B3LYP predicts that europium orthovanadate (I4_1/amd) has a formation energy from the elements of -3.0 eV/atom. PBEsol gives barium magnesium fluoride (Cmc2_1) an a-axis length of 4.091 angstrom, a lattice constant b of 14.568 angstrom and a c-axis length of 5.823 angstrom. In experiments on it, a = 4.126, b = 14.518, c = 5.821 Å (orthorhombic BaZnF4 type, single crystal, Cmc21 setting, single-crystal diffraction data from literature, on the paper's own axes). vdW-DF-cx gives monoclinic cupric oxide a V/N of 11 Å3/atom. As measured, it has a volume of 9.85 Å³/atom (diffraction). rVV10 predicts that cubic cobalt diselenide (Pa-3) has a V/N of 18 Å3/atom. In the lab, it shows a volume of 16.76 Å³/atom (diffraction). revPBE gives ureyite (NaCrSi2O6) a V/N of 11 Å3/atom. Measurements on NaCrSi2O6 (C2/c) find a volume of 10.50 Å³/atom (297 K, diffraction). G₀W₀@r2SCAN, plus r2SCAN's shift by spin-orbit coupling gives Cs2Ba3(P2O7)2 (P2_12_12_1) (with r2SCAN cell and atomic positions) a theoretical direct gap E_g^dir of 8.02 eV. HSE06 predicts that antifluorite potassium selenide has a formation energy from the elements of -1.2 eV/atom. In experiments on it, the formation enthalpy is -373 kJ/mol (CaF2 structure (C1), 298 K). PBE+D3 gives pyrochlore yttrium dititanate an a-axis length of 10.095 angstrom. In the lab, it shows a = 10.093 Å (pyrochlore, 273 K, regression of lattice parameter data, value at 0 C). PBE+D3 predicts that FeB-type manganese monoboride (Pnma) has a spin magnetic moment μ_S on the manganese atom of 1.75 μB. revTPSS predicts that B11 TiAg has an a-axis length of 2.882 angstrom and a c-axis length of 8.043 angstrom. In experiments on it, a = 2.903 Å. HSE06 predicts that olivine cobalt orthosilicate has a bulk modulus of 146 GPa. In the lab, it shows a bulk modulus of 148.2 GPa (olivine, single crystal, 298 K, adiabatic, Hill average of single-crystal constants, resonance). HSE06 gives BiVO2(SeO3)2 (P2_1/c) (remark: it relaxed far from the starting structure) a theoretical E_gap of 3.9 eV.